PBE+D3(BJ)+U predicts that RbMg2AsS in I-4m2 has a volume per atom of 30 A^3/atom.
SevenNet-l3i5+D3(BJ) (machine-learned potential) predicts that ordered Ge0.5Si0.5O2 in Cmmm has a volume per atom of 9 A^3/atom.
PET-OMAD-S (machine-learned potential) gives the potassium niobium oxide K3NbO8 in I-42m ((110) plane strained biaxially by +2%) a volume per atom of 15 A^3/atom.
In experiments on unstrained InAs (F-43m), the volume is 27.79 Å³/atom (diffraction). GFN1-xTB (tight binding) predicts that cubic indium monoarsenide in F-43m (uniaxially strained by -0.75% along [111]) has a volume per atom of 28 A^3/atom.